Computed values

[mBJ] Cu2SrSnSe4 in I-42m, at 4 GPa: calculated Eg (direct) = 0.452 eV
[HSE06+D3] tetragonal PICl6 in P-421m, No. 113: calculated Eg (direct) = 3.456 eV
[PBEsol] orthorhombic Ga2STe2 in Imm2, No. 44, +0.75% equibiaxial strain in (100): calculated Eg (direct) = 1.366 eV
[PBEsol+D3(BJ)] trigonal ordered Mg0.25Zn0.75Se0.25Te0.75 in P3m1, No. 156: calculated Eg (direct) = 0.668 eV
[HSE06] orthorhombic Al2NP in Pmn21, No. 31: calculated Eg (direct) = 1.041 eV
[M06-SX] γ-cesium lead iodide, (001) in-plane biaxial strain of +1.5%, no out-of-plane cell relaxation: calculated Eg (direct) = 3.528 eV
[Hartree-Fock] trigonal Al3Ga3P4Sb2 in P3m1, No. 156: calculated Eg (direct) = 6.159 eV
[HSE06] InGa3Al2As2Sb4 in P1, -1% uniaxial strain along [010]: calculated Eg (direct) = 1.067 eV, energy relative to the unstrained structure = 0.696 meV per atom, uniaxial stress (+ tensile, − compressive) = -0.856 GPa
[HSE06] tetragonal InAuS2 in I-42d, No. 122: calculated Eg (direct) = 0.327 eV
[evGW0@r2SCAN] cubic perovskite lead hafnate: calculated Eg (direct) = 3.216 eV, median ħω of optical transitions = 6.950 eV [lab value: PbHfO3 (perovskite, Pbam): band gap 3.4 eV (optical measurement)]
[optB88-vdW] orthorhombic Ta2MgS4 in Pnnm, No. 58: calculated Eg (direct) = 0.922 eV
[r2SCAN] hexagonal zinc sulfide (ZnS) in P63mc, No. 186: calculated Eg (direct) = 2.728 eV [lab value: ZnS (zincblende, F-43m): band gap 3.66 eV (300 K, direct)]
[HSE06] Sr4BaS5 in I4/mmm: calculated Eg (direct) = 3.364 eV
[HSE06] GeHfO3 in P4mm: calculated Eg (direct) = 3.562 eV
[evGW0@r2SCAN] orthorhombic ordered Ba0.5Ca0.5TiO3 in Pmm2, No. 25, constrained to the BaSrTi2O6 lattice: calculated Eg (direct) = 4.629 eV
[PBEsol] Ruddlesden-Popper ZrBa2O4: calculated Eg (direct) = 3.167 eV
[HSE12] C20H8N2S4 in P21, at 6 GPa: calculated Eg (direct) = 2.321 eV, orientationally averaged effective hole mass (harmonic average) = 1.211 m_e
[evGW0@PBEsol] tetragonal AlKTe2 in P42/m, No. 84, -3% equibiaxial strain in (001): calculated Eg (direct) = 3.865 eV
[LDA] tetragonal K3SeO4F in I4/mcm, No. 140, under +1.5% shear between [100] and [001]: calculated Eg (direct) = 4.091 eV
[PBEsol+SOC] vacancy-ordered double perovskite cesium zirconium iodide, constrained to the Cs2UI6 lattice: calculated Eg (direct) = 1.580 eV
[r2SCAN+D3(BJ)] C2H6Hg in P21/c: calculated Eg (direct) = 4.515 eV
[BEEF-vdW] monoclinic Al2TeS4 in C2/m, No. 12, constrained to the In2TeS4 lattice: calculated Eg (direct) = 1.415 eV
[DD-RSH-CAM] orthorhombic ordered ZnSe0.25S0.25Te0.5 in Aem2, No. 39: calculated Eg (direct) = 2.587 eV
[GLLB-SC] tetragonal Zn2SnCdTe4 in I-4, No. 82, (001) in-plane biaxial strain of +1.5%, no out-of-plane cell relaxation: calculated Eg (direct) = 1.619 eV